Simulation summary

[CHGNet 0.3.0+D3(BJ) (machine-learned potential)] CdO5Se2(001) (space group C2/c, No. 15), 10.4 Å slab: E_surf = 0.30 J m⁻²
[GFN1-xTB (tight binding)] Si6Sn5Ge (space group P31m): bulk modulus = 72 GPa
[DFT-PBE] AlGaN2, film, in (100) orientation,, ~10 Å thick ({11-20} of the parent hexagonal lattice): E_vac − E_CBM = 3.54 eV
[DFT-PBE] hcp In (space group P63/mmc), Hg substituting for In, 1 in 36: density of states within about 0.4 eV of the Fermi energy = 0.499 states/eV per atom
[DFT-PBEsol] IMgPZn(11-20) (space group P3m1, No. 156), 8.5 Å slab: valence band maximum below the vacuum level = 5.59 eV
[optB88-vdW] Ir5Ru3 (space group Amm2, No. 38): density of states within about 0.4 eV of the Fermi energy = 1.047 states/eV per atom
[DFT-PBEsol] GeSi9 (space group R3m, No. 160), P substituting for Si (P_Si) (site 5 of 9), 1-in-36 replacement: cell parameter a = 3.859 Å, lattice parameter c = 47.00 Å, ⟨dNN⟩ (dopant site, 4-fold coordination) = 2.380 Å, relative change in mean atomic volume = -0.474 %
[SevenNet-0+D3(BJ) (machine-learned potential)] LiNaNbO6Ta (space group R3, No. 146), Pb substituting for Na (Pb_Na), 1-in-4 replacement: energy of substitution = 2.48 eV
[DFT-PBEsol] Ba2Ge (space group Pnma, No. 62): cell parameter a = 8.356 Å, unit cell dimension b = 5.338 Å, lattice parameter c = 10.05 Å [experimental value: a = 8.38, b = 5.48, c = 10.04 Å (diffraction, on the paper's own axes)]
[PBE+D3(BJ)] NiSe (space group P4/nmm, No. 129), nanosheet, 2 monolayers: mean NN distance = 2.352 Å, thickness excluding van der Waals radii = 8.176 Å, mean interlayer spacing ⟨d⟩ = 5.133 Å
[DFT-PBE] murdochite-type Ni6MnO8 (space group Fm-3m) (remark: not the ground state): density of states within about 0.4 eV of the Fermi energy = 0.479 states/eV per atom, electron spin polarization in an energy window around EF = -12.94 %, max. atomic spin moment ms = 2.739 μ_B
[DFT-PBEsol] LaNb2O8Y (space group C2, No. 5), neutral Nb vacancy defect (Vac_Nb) (site 2 of 2), 24-atom supercell: net magnetic moment of the simulation cell (spin only) = 5 μ_B, max. atomic spin moment ms = 0.846 μ_B
[DFT-PBE] Hf3O8Ti (space group P-43m, No. 215), neutral Hf vacancy defect (Vac_Hf), 24-atom supercell: net magnetic moment of the simulation cell (spin only) = 0.001 μ_B, max. atomic spin moment ms = 0.000 μ_B
[PW91] O3Sc2(11-20) (space group R3m, No. 160), 6.8 Å slab (remark: doubtful: it includes the strain energy of another functional's geometry): E_surf = 1.08 J m⁻²
[DFT (LDA)] IrPd3 (space group P-3m1, No. 164): density of states within about 0.2 eV of the Fermi energy = 1.653 states/eV per atom, mean carrier speed at the Fermi energy = 2.528 10⁵ m/s
[PW91] AsSbSeTe2 (space group R3m, No. 160), nanosheet, 1-layer-thick film (remark: doubtful): E_vac − E_CBM = 4.03 eV
[DFT-r2SCAN] LiPd2Sb (space group Fm-3m, No. 225): density of states within about 0.4 eV of the Fermi energy = 0.415 states/eV per atom
[r2SCAN+D4] NSr2 (space group R-3m, No. 166): density of states within about 0.4 eV of the Fermi energy = 0.297 states/eV per atom
[DFT-PBEsol] Ni3Al4 (space group C2/m): formation energy from the elements = -0.41 eV per atom
[DFT-PBE] CrCuF4 (space group Cmmm, No. 65): formation energy from the elements = -2.03 eV per atom
[PET-MAD-S 1.6 (machine-learned potential)] Si4TiZr (space group Pmmn, No. 59): volume per atom = 15.4 Å³ per atom
[PET-OMat-S+D3(BJ) (machine-learned potential)] Ge2N8SiZr3 (space group C2, No. 5): formation energy from the elements = -0.94 eV per atom
[DFT-PBEsol] HfO8TiV2 (space group Cmm2, No. 35), neutral vanadium vacancy defect (Va_V) (site 2 of 2), 24-atom supercell (remark: doubtful): net magnetic moment of the simulation cell (spin only) = 0.985 μ_B
[DFT-PBEsol] IrO2 (space group P42/mnm), neutral Ir vacancy, 24-atom cell: density of states within about 0.4 eV of the Fermi energy = 0.556 states/eV per atom